trigonal CoPdNi₄ (space group P3m1) by SevenNet-0 (machine-learned potential) (remark: without LO-TO splitting) => highest zone-center phonon 306 cm-1
monoclinic Pd₄AgO₈(110) (space group C2/m), 5.2 Å slab by HSE12s (remark: doubtful: it includes the strain energy of another functional's geometry) => surface energy 1.21 J/m2
rhombohedral Li₂CaMgBr₆ (space group R3) by evGW0@r2SCAN => computed band gap 7.19 eV
tetragonal RuCoNi₂Al₄ (space group P4/mmm), neutral point defect V_Al, vs. pure elements, 32 atoms/cell by SevenNet-l3i5 (machine-learned potential) => formation energy 2.78 eV
Ca2LaInS4 (space group P2/m) by r2SCAN => density 3.741 g/cm³, mean distance to the nearest neighbour 2.876 Å, lattice constant a 7.131 Å, lattice constant b 4.160 Å, lattice constant c 7.291 Å, β of the conventional cell 108.5 °
monoclinic Ge₂Si(001) (space group P2₁), H-terminated 11.7 Å slab by TPSS => electron affinity 3.64 eV
tetragonal YCo₄Sn₂Ge₄(100) (space group I4̄2m), 9.8 Å slab by rev-vdW-DF2 => density of states within about 0.2 eV of the Fermi level 0.659 states/eV per atom
trigonal Hf₂CrB₆ (space group P3̄1m), point defect Ta_Hf, 1 out of 6 by PBEsol => substitution energy 0.61 eV
MnNi14Sn (space group P4/mmm), neutral Ni vacancy (site 5 of 5), 32-atom cell by PBEsol => density of states within about 0.4 eV of the Fermi level 1.375 states/eV per atom, spin polarisation near the Fermi level -39.43 %, net spin moment of the cell 19.07 μB, largest spin moment on one atom 3.316 μB
monoclinic Ta₂VO₆ (space group C2/m) by AK13 => largest spin moment on one atom 2.770 μB
rhombohedral GaAl₆P₇ (space group R3) by DD-PBE0 => computed widest gap near the Fermi level 2.218 eV, computed gap between filled and empty levels 2.218 eV
tetragonal Co₂B (space group I4/mcm) by optB88-vdW => density of states within about 0.4 eV of the Fermi level 1.075 states/eV per atom, spin polarisation near the Fermi level -48.55 %, largest spin moment on one atom 0.940 μB [experiment: ordered moment 0.8 μB (tetragonal CuAl2-type, for Co)]
tetragonal BaCu₂O₂ (space group I4₁/amd), point defect Hf_Cu, 1 out of 12 by vdW-DF2 (remark: doubtful) => net spin moment of the cell 0.405 μB, largest spin moment on one atom 0.180 μB
hexagonal Nb₂Co₃Sn(101̄0) (space group P6₃/mmc), 8.6 Å slab by r2SCAN => work function 4.21 eV
monoclinic InAl₂NAs₂ (space group Cm), point defect Si_N, 1 out of 6 by HSE06 => substitution energy 2.06 eV
tetragonal LaCuZnGa₂(100) (space group I4̄m2), 6.4 Å slab by LDA (remark: doubtful) => density of states within about 0.2 eV of the Fermi level 0.662 states/eV per atom
tetragonal Co₈Al₇W (space group I4/mmm), two dopants in close proximity by CHGNet 0.3.0 (machine-learned potential) => interaction energy of the pair (negative for attraction) 0.012 eV
trigonal RbFeGaF₆ (space group P312) by HSE06 (remark: doubtful) => computed widest gap near the Fermi level 3.540 eV
orthorhombic ordered In₀.₂Al₀.₈N (space group Imm2), neutral point defect V_N (next to 3 Al and 1 In), vs. pure elements, 50 atoms/cell by r2SCAN+D4 (remark: doubtful: it includes the strain energy of another functional's geometry) => formation energy 5.00 eV
trigonal ZnIn₂Se₄ (space group P3m1) by PET-OMat-S+D3(BJ) (machine-learned potential) => elastic constant C44 8.86 GPa, Poisson's ratio (Hill average) 0.340
BaLaAgS3 (space group Cmcm), Sb substituting for S (5-fold site), 1 in 18 by PBEsol => substitution energy 2.93 eV
rhombohedral NaYTl₂Cl₆(101̄0) (space group R3̄), 8.7 Å slab by TM => computed band gap 3.76 eV
orthorhombic In₃Ga₂As₃Sb₂(010) (space group Imm2), 6.5 Å slab by HSE06 => computed smallest direct gap 0.544 eV
double perovskite Sr2AlTaO6 (space group Fm-3m), Na substituting for Sr, 1 in 8 by r2SCAN => substitution energy 4.87 eV